Computed values

When ScIn$_2$GaO$_6$ (R3, No. 146) is calculated with PBE (remark: without LO-TO splitting), the highest Γ-point phonon frequency is 597 cm⁻¹.
We ran PBEsol on Nb2MoN3 (P-6m2) and found that its cell volume per atom is 10.4 Å3/atom.
We ran revPBE on beta-Pd$_3$Mg and found that its wavenumber of the lowest-lying optical phonon at the Brillouin zone centre (negative if imaginary) is 121.4 cm⁻¹.
We ran vdW-DF on CdTaO3 (Pm-3m) and found that its wavenumber of the lowest-lying optical phonon at the Brillouin zone centre (negative if imaginary) is 67.36 cm⁻¹.
When HgZnSeTe (R3m, No. 160) is calculated with PBEsol (remark: without LO-TO splitting), the highest Γ-point phonon frequency is 183 cm⁻¹.
In experiments on Al0.5In0.5N (alloy, wurtzite, P63mc), the optical gap is 2.56 eV (film, sputtered on sapphire, degenerate n-type 10^20-10^21 cm-3, Burstein-Moss shifted). We ran GW (G0W0@PBE) on ordered Al$_{0.5}$In$_{0.5}$N (P4/mmm, No. 123) and found that its computed band-gap energy is 2.27 eV.
We ran r2SCAN on ScZnTlC2 (P-4m2) (on the lattice of ScZnInC2) and found that its computed band-gap energy is 0.00 eV.
We ran PBEsol on a freestanding sheet of ordered Zn$_{0.5}$Hg$_{0.5}$Br$_2$ (remark: without LO-TO splitting) and found that its highest Γ-point phonon frequency is 183 cm⁻¹.
We ran LDA on ScGaAl$_2$N$_4$ (P$\bar{4}$2m, No. 111) (-0.8% biaxial strain in the (001) plane) and found that its computed band-gap energy is 3.05 eV.
We ran PBE+D3(BJ) on TiSn3Se8 (P-3m1) (-2% uniaxial strain along [1-100]) and found that its strain energy is 2.990 meV per atom and its uniaxial stress (+ tensile, − compressive) is -1.915 GPa.
When HfZrCN (P4/mmm, No. 123) is calculated with PET-MAD-S 1.6 (machine-learned potential), the formation enthalpy is -1.57 eV atom⁻¹.
We ran PBE+U on Na$_2$NiV$_3$O$_{10}$ (Pm, No. 6) and found that its a is 5.232 Å, its b lattice parameter is 3.621 Å, its cell parameter along the c axis is 11.60 Å and its conventional unit cell angle β is 90.10 °.
When Ti$_2$RuAl$_3$ (I$\bar{4}$m2, No. 119) is calculated with PBEsol, the cell volume per atom is 15.3 Å3/atom.
When Ni$_2$Cu$_3$ (C2/m, No. 12) (-1.5% biaxial strain in the (001) plane) is calculated with r2SCAN, the a is 7.732 Å, the b lattice parameter is 3.489 Å, the cell parameter along the c axis is 5.524 Å, the mass per unit volume is 9.431 g cm⁻³, the avg. NN distance r$_{NN}$ is 2.451 Å and the shortest Cu–neighbor distance in the first coordination shell is 2.455 Å.
When NaLi$_3$Fe$_4$O$_8$ (P$\bar{1}$, No. 2) is calculated with PBE+U, the magnetization M is 0.00 Bohr magnetons per atom.
We ran r2SCAN+D4 on K$_5$Ag$_3$ (P3m1, No. 156) (remark: doubtful: it includes the strain energy of another functional's geometry) and found that its formation enthalpy is 0.19 eV atom⁻¹.
When ordered W$_{0.5}$Mo$_{0.5}$ (Cmmm, No. 65) is calculated with PBE, the cell volume per atom is 15.9 Å3/atom.
When In$_5$GaAl$_2$N$_6$Sb$_2$ (Pm, No. 6) is calculated with HSE06, the computed band-gap energy is 0.00 eV.
When CdSnO$_2$ (P4mm, No. 99) (on the lattice of ZnSnO2) is calculated with PBE+D3(BJ), the computed band-gap energy is 0.39 eV.
We ran PW91 on Ag$_3$Cu$_2$In (P$\bar{6}$m2, No. 187) (+1.5% biaxial strain in the (0001) plane) and found that its avg. in-plane stress (+ = tension) is 2.330 GPa.
When Li$_2$PbSnTe$_4$ (I$\bar{4}$, No. 82) is calculated with LDA, the computed band-gap energy is 0.19 eV.
When cooperite (PtS) (+1% biaxial strain in the (100) plane) is calculated with PET-OMAD-S (machine-learned potential) (remark: without LO-TO splitting), the highest Γ-point phonon frequency is 451 cm⁻¹.
We ran Tersoff (force field) on GeSi$_{13}$ (R3m, No. 160) (+1.2% biaxial strain in the (0001) plane) and found that its strain energy is 3.775 meV per atom and its avg. in-plane stress (+ = tension) is 2.460 GPa.
We ran r2SCAN on MgZnSSe (P3m1) (at 6 GPa) and found that its cell volume per atom is 20.9 Å3/atom.
Experimentally, LiGaSe2 (Pna21) has a band gap of 3.3 eV (powder, diffuse reflectance). We ran HSE06 on LiGaSe$_2$ (P$\bar{4}$m2, No. 115) (Pm order with 67% unlike pairs) and found that its computed band-gap energy is 2.35 eV.
When Co$_3$O$_4$ (Fd$\bar{3}$m, No. 227) (-2.25% biaxial strain in the (111) plane) is calculated with PBEsol (remark: not the ground state; doubtful: the gap is so narrow that the bands may be crossed or inverted), the computed band-gap energy is 0.07 eV.
Measurements on GeF2 (P212121) find a volume of 16.73 Å³/atom (diffraction). We ran MACE-MPA-0 (machine-learned potential) on GeF2 (Fm-3m) and found that its cell volume per atom is 14.1 Å3/atom.
When WMoO6 (Pm) is calculated with rev-vdW-DF2, the shortest Mo–neighbor distance in the first coordination shell is 1.678 Å and the maximum distance from Mo to its first-shell neighbors is 2.101 Å.
We ran PBEsol on ScAlGa$_2$O$_6$ (R3, No. 146) and found that its cell volume per atom is 9.9 Å3/atom.
We ran PET-OMat-S (machine-learned potential) on Ti$_3$HfCN$_3$ (Amm2, No. 38) and found that its wavenumber of the lowest-lying optical phonon at the Brillouin zone centre (negative if imaginary) is 129.4 cm⁻¹.
In experiments on Sn3N4 (γ, spinel, Fd-3m), the shear modulus is 64 GPa (nanoindentation) and the Vickers hardness is 11 GPa. When Sn$_3$N$_4$ (I$\bar{4}$3d, No. 220) is calculated with MACE-MPA-0 (machine-learned potential), the polycrystalline shear modulus in the Voigt-Reuss-Hill approximation is 39.65 GPa, the E$_{VRH}$ is 106.3 GPa, the total-energy difference E − E_P31c is 21.14 meV per atom, the Hill-averaged Poisson ratio is 0.341 and the Vickers hardness H$_V$ from an empirical formula is 5.987 GPa.
When CaPbSn$_2$O$_6$ (Amm2, No. 38) (at 4 GPa) is calculated with PBE, the a is 4.127 Å, the b lattice parameter is 8.018 Å, the cell parameter along the c axis is 8.018 Å, the mass per unit volume is 7.268 g cm⁻³, the avg. NN distance r$_{NN}$ is 2.148 Å and the shortest Pb–neighbor distance in the first coordination shell is 2.503 Å.